First-principles data

Within LAK, Ga₅In₂N₇ [R3m] is found to have a calculated direct gap Eg,dir of 0.878 eV.
W2SSe3 [Cm] was studied in rev-vdW-DF2, where its V/N equals 20.0 Å^3/atom.
Within SevenNet-0 (machine-learned potential), Cu₆Rh₂Mn [C2/m] is found to have a bulk modulus of 135 GPa.
Within hybrid DFT (HSE06), MoZr₇ [P4/mmm] is found to have a V/N of 22.3 Å^3/atom.
Within PET-MAD-S 1.6 (machine-learned potential), TiLaNO₂ [I2₁2₁2₁] (+1% (001) biaxial strain) is found to have a strain energy of 2.782 meV per atom and a mean in-plane stress σ∥ (positive = tensile) of 3.579 GPa.
Within SevenNet-l3i5 (machine-learned potential), TiMgCl₆ [R3̄] is found to have a bulk modulus of 20 GPa.
Within DFT (PBEsol), Mo₇Mn [P4/mmm] is found to have a V/N of 14.8 Å^3/atom.
Within PET-OMat-S (machine-learned potential), YNi4Si6 [I-42m] (remark: without LO-TO splitting) is found to have a highest phonon wavenumber at q = 0 (without LO–TO splitting) of 450 cm-1.
Within HSE06+D3(BJ), NbSn2S3Te2Se [Cm] is found to have a calculated bandgap of 0.00 eV.
Within DFT (r2SCAN), Ga₁₀N₈AsP [C222] is found to have an average DOS within approximately ±0.4 eV of the Fermi level of 0.050 states/eV per atom.
Within DFT (PBEsol), γ′-AlNi₃ [Pm3̄m] (uniaxially strained by -1.6% along [111]) is found to have an average DOS within approximately ±0.2 eV of the Fermi level of 0.899 states/eV per atom, an average vF of 2.378 10⁵ m/s, an electron spin polarization in an energy window around EF of -35.98 %, a highest spin magnetic moment among all atomic sites of 0.249 μ_B, a strain energy of 3.180 meV per atom and a σ_uniaxial (tensile > 0) of -5.857 GPa. Experimentally, unstrained AlNi3 (cubic Cu3Au type (L1_2), Pm-3m) has an ordered moment of 0.075 μB (for Ni, magnetisation).
Within DFT (PBEsol), Ni3Cu2Zn3 [Immm] (-3% biaxial strain in the (001) plane) is found to have a V/N of 11.0 Å^3/atom.
Within DFT (LDA), Al₄Ni₂IrRu [Pmm2] (+2.25% (001) biaxial strain) is found to have a calculated bandgap of 0.00 eV.
Within SevenNet-0+D3(BJ) (machine-learned potential), InSb₃S₂Te₄ [Pm] is found to have a formation enthalpy of -0.24 eV per atom.
C₄H₁₀NO₅Re [Pca2₁] (at 2 GPa) was studied in rVV10 (remark: doubtful), where its hole conductivity effective mass (directional harmonic mean) equals 5.407 m₀.
Within DFT (r2SCAN), WCrN₂ [Cm] (-2.25% biaxial (001) strain at constant perpendicular cell length) is found to have an average DOS within approximately ±0.4 eV of the Fermi level of 0.350 states/eV per atom and a highest spin magnetic moment among all atomic sites of 2.723 μ_B.
Within PET-OMat-S+D3(BJ) (machine-learned potential), C₉H₅F₃MoO₃ [P1] is found to have a V/N of 12.1 Å^3/atom. Experiment gives it a volume of 12.06 Å³/atom (123 K, diffraction).
Within DFT (PBEsol), Zn₅Cd₃Se₄Te₄ [R3m] (uniaxially strained by -1.5% along [0001]) is found to have a V/N of 27.2 Å^3/atom.
Within DFT (PBEsol), AlGa₄Fe [I4/mcm] (uniaxially strained by +1% along [110]) is found to have a net magnetization of 0.08 Bohr magnetons per atom.
Within vdW-DF3-opt2, 1T-NbSe₂ [P3̄m1] is found to have a formation enthalpy of -0.85 eV per atom.
Within PBEsol+DMFT, MnCsOSe [P4/nmm] (in the TlMnOSe lattice) is found to have a largest lasting magnetic moment of any d shell in the paramagnetic regime of 4.196 μ_B and a highest instantaneous on-site magnetic moment of the d electrons of 4.305 μ_B.
Within WC, MgPd₃ [I4/mmm] is found to have an average vF of 2.736 10⁵ m/s.
Within rVV10, CH₄ [I4̄3m] (at 1 GPa) is found to have a calculated direct gap Eg,dir of 7.795 eV.
Ta₂TiScO₈ [P2] was studied in mBEEF (remark: doubtful: it includes the strain energy of another functional's geometry), where its formation enthalpy equals -3.25 eV per atom.